DFT results

With HSE06 hybrid DFT, we obtain for MnNiCl4 (#65) a max. atomic spin moment ms of 4.528 Bohr magnetons.

Calculations on ordered In0.5Ga0.5Te0.5Se0.5 (#10) (at 2 GPa) with WC yield a density of electronic states g(E) within roughly 0.4 eV on either side of the Fermi level of 0.372 states/eV per atom.

With r2SCAN meta-GGA, we obtain for AgPtAu2 (#187) a volume per atom of 16.8 Å³/atom.

With DFT (PBEsol), we obtain for Co2GaSn (#123) (at 3 GPa) a Fermi velocity averaged over the Fermi surface of 4.390 10⁵ m/s and a max. atomic spin moment ms of 0.709 Bohr magnetons.

With r2SCAN meta-GGA, we obtain for Ge2Bi2Te5 (#8) (remark: doubtful: the gap is so narrow that the bands may be inverted) a me* of 0.10 m_e.

Calculations on Sr3HfZrO7 (I4mm) with WC yield a calculated energy band gap of 3.21 eV.

Calculations on ordered Mg0.2Zn0.8Se0.6Te0.4 (#160) with SevenNet-l3i5 (machine-learned potential) yield a volume per atom of 26.8 Å³/atom.

Calculations on Hf2CN (P4/mmm) (-1.6% biaxial strain in the (001) plane) with PET-MAD-S 1.6 (machine-learned potential) yield a lowest optical phonon frequency at Γ (imaginary shown as negative) of 139.0 1/cm.

With PET-OMAD-S (machine-learned potential), we obtain for ordered Ti0.75Zr0.25Si (#47) (remark: without LO-TO splitting) a highest phonon wavenumber at q = 0 (without LO–TO splitting) of 376 1/cm.

Calculations on ordered HfS0.25Se1.75 (#156) (+2% biaxial strain in the (0001) plane) with DFT-LDA yield a volume per atom of 23.6 Å³/atom.

With PET-OMat-S+D3(BJ) (machine-learned potential), we obtain for stannite-type CZTS a ΔEf of -0.53 eV per atom. Measurements on Cu2ZnSnS4 (I-4) find a formation enthalpy of -468 kJ/mol (at 298 K, by reaction calorimetry from simple sulphides).

With r2SCAN meta-GGA, we obtain for Mg4ZnO5 (I4/m) (remark: doubtful: it includes the strain energy of another functional's geometry) a ΔEf of -2.67 eV per atom.

With PET-MAD-S 1.6+D3(BJ) (machine-learned potential), we obtain for Mg2SO (#123) (+1% biaxial strain in the (001) plane) a volume per atom of 13.8 Å³/atom.

Calculations on Nb2Cu (#123) (on the lattice of Ga2Cu) with DFT (PBE) yield a density of electronic states g(E) within roughly 0.2 eV on either side of the Fermi level of 0.741 states/eV per atom and a Fermi velocity averaged over the Fermi surface of 4.265 10⁵ m/s.

With DFT (PBEsol), we obtain for CuMn2AsSe4 (#8) (+1% biaxial strain in the (001) plane) a max. atomic spin moment ms of 3.903 Bohr magnetons, a ΔE vs. the undeformed cell of 0.753 meV/atom and a half-trace of the in-plane stress tensor (compression negative) of 0.590 GPa.

With DFT (PBEsol), we obtain for C54 titanium disilicide (at 3 GPa) a longest Si bond length in the first coordination shell of 2.748 angstrom and a ΔV/V of -1.883 %.

With DFT (PBEsol), we obtain for GaAlO3 (P21) (+0.75% uniaxial strain along [100]) a ΔE vs. the undeformed cell of 0.156 meV/atom and a uniaxial stress (tension positive) of 0.672 GPa.

Calculations on Be15Zr6Fe8 (#225) with DFT (PBE) yield a net spin moment of 0.47 μB/atom.

With DFT-LDA, we obtain for FeCo2NiB4 (#6) (+2% biaxial strain in the (010) plane) a density of electronic states g(E) within roughly 0.2 eV on either side of the Fermi level of 0.332 states/eV per atom, a ΔE vs. the undeformed cell of 8.784 meV/atom and a half-trace of the in-plane stress tensor (compression negative) of 8.937 GPa.

Calculations on palmierite-type strontium orthovanadate (+2.4% uniaxial strain along [0001], other dimensions held) with r2SCAN meta-GGA (remark: without LO-TO splitting) yield a highest phonon wavenumber at q = 0 (without LO–TO splitting) of 878 1/cm.

Calculations on gold with DFT (PBE) yield a bulk modulus B of 140 GPa. Experiment gives it a bulk modulus of 180 GPa (fcc).

Calculations on NbReSe4 (#187) with PBE+D3(BJ) yield a ΔEf of -0.50 eV per atom.

Calculations on InAlO3 (#8) with DFT-LDA yield a me* of 0.26 m_e.

With DFT (PBE), we obtain for ordered Zr0.25Ti0.75O2 (#12) (at 3 GPa) a volume per atom of 11.1 Å³/atom.